Within r2SCAN meta-GGA, Lu2ScAlO6 (#12) (-3% uniaxial strain along [010]) (remark: without LO-TO splitting) is found to have a top zone-centre optical mode of 769 1/cm.
ZrTe2 (zirconium(IV) telluride) (#166) was studied in LDA+SOC, where its DOS within ~0.2 eV of EF equals 0.345 states/eV per atom and its average Fermi velocity equals 4.524 10⁵ m/s.
Ba3Sr3Ir3Al2Ga (#8) (-0.8% uniaxial strain along [010]) was studied in HSEsol, where its DOS within ~0.4 eV of EF equals 0.654 states/eV per atom, its elastic strain energy equals 0.313 meV/atom and its stress along the uniaxial loading direction (positive for tension) equals -0.323 GPa.
MoAu3 (#59) was studied in GGA-PBEsol, where its average volume per atom equals 16.5 Å³/atom.
CsRbHgTe (#129) was studied in GGA-PBEsol, where its energy relative to the ordered F-43m structure equals -9.259 meV/atom.
Ca4Au2S (P21/m) was studied in MACE-MPA-0 (machine-learned potential), where its enthalpy of formation equals -0.88 eV atom⁻¹.
Within r2SCAN meta-GGA, double perovskite barium manganese tungstate (#225) (remark: not the ground state) is found to have a Voigt–Reuss–Hill shear modulus of 64.52 GPa, a Hill-averaged Young's modulus of 167.3 GPa, an elastic modulus C11 of 199.9 GPa, an elastic modulus C12 of 105.5 GPa, an elastic modulus C44 of 79.59 GPa and a highest spin moment of any atom of 4.493 μB. In experiments on Ba2MnWO6 (Fm-3m), the ordered moment is 4.5 μB (cubic double perovskite, for Mn, 2 K, neutron powder diffraction).
Within HSE06 hybrid DFT, SnAl2GeP4 (#38) (Amm2 order with 100% unlike pairs) (remark: doubtful: it includes the strain energy of another functional's geometry) is found to have an energy relative to the ordered Fmm2 structure of 6.664 meV/atom.
Within r2SCAN meta-GGA, BaSrIrMg (R3m) is found to have an average volume per atom of 37.5 Å³/atom.
Within TASK, CdB2GeO6 (#148) is found to have an average electron effective mass of 0.52 mₑ.
BiSbTe (#129) was studied in GGA-PBEsol, where its mass per unit volume equals 8.549 g/cm³, its mean nearest-neighbour distance equals 3.159 angstrom, its unit cell dimension a equals 4.348 angstrom, its c equals 9.420 angstrom and its mean distance d_avg of the 9 nearest atoms from the Bi site equals 3.305 angstrom.
Within PET-OMat-S (machine-learned potential), Ti3ZrBi2P2 (#187) (P3m1 order with 23% unlike pairs) is found to have a Voigt–Reuss–Hill shear modulus of 53.54 GPa, a Hill-averaged Young's modulus of 136.5 GPa, a maximum zone-centre vibrational frequency of the computational cell of 392.2 1/cm, a Poisson's ratio (Voigt–Reuss–Hill average) of 0.275, a vL (polycrystal) of 4.800 km/s and a polycrystalline shear wave velocity of 2.674 km/s.
NaLi2WO4 (#121) was studied in LDA+U, where its DOS within ~0.2 eV of EF equals 0.490 states/eV per atom.
Cr5W4 (P-3m1) was studied in GGA-PBEsol, where its average volume per atom equals 13.2 Å³/atom.
SrIn6Zn4 (P-6m2) was studied in MACE-MPA-0 (machine-learned potential), where its Voigt–Reuss–Hill shear modulus equals 7.81 GPa, its Hill-averaged Young's modulus equals 21.90 GPa, its elastic modulus C11 equals 47.83 GPa, its elastic modulus C12 equals 34.51 GPa, its elastic modulus C13 equals 31.64 GPa and its elastic modulus C33 equals 47.00 GPa.
NiPd2Fe (#123) (+2% biaxial strain in the (001) plane) was studied in DFT-LDA, where its theoretical Eg equals 0.00 eV.
Within r2SCAN meta-GGA, K3SiH7 (P4/mbm) (remark: doubtful) is found to have an average electron effective mass of 1.08 mₑ.
Within MACE-MPA-0 (machine-learned potential), VRh (Cmmm) (-0.75% uniaxial strain along [010]) is found to have an average volume per atom of 13.6 Å³/atom. Experiment gives unstrained VRh (P4/mmm) a volume of 13.58 Å³/atom (diffraction).
TmZnIn (#194) was studied in GGA-PBEsol, where its average volume per atom equals 21.9 Å³/atom.
BaLaS2Cl (#129) was studied in revPBE0, where its theoretical Eg equals 1.58 eV.
VWRh10 (Imm2) was studied in GGA-PBEsol, where its enthalpy of formation equals -0.22 eV atom⁻¹.
Mg3VIr4 (#166) was studied in SevenNet-0 (machine-learned potential) (remark: without LO-TO splitting), where its top zone-centre optical mode equals 320 1/cm.
Ca2SnO4 (dicalcium stannate) (#55) (-1.5% biaxial strain in the (001) plane) was studied in r2SCAN meta-GGA, where its elastic strain energy equals 5.437 meV/atom and its mean in-plane stress σ∥ (positive = tensile) equals -4.150 GPa.
Within r2SCAN meta-GGA, Nb5B6 (#65) (-1.6% biaxial strain in the (100) plane) is found to have a DOS within ~0.4 eV of EF of 0.255 states/eV per atom, an elastic strain energy of 10.82 meV/atom and a mean in-plane stress σ∥ (positive = tensile) of -10.40 GPa.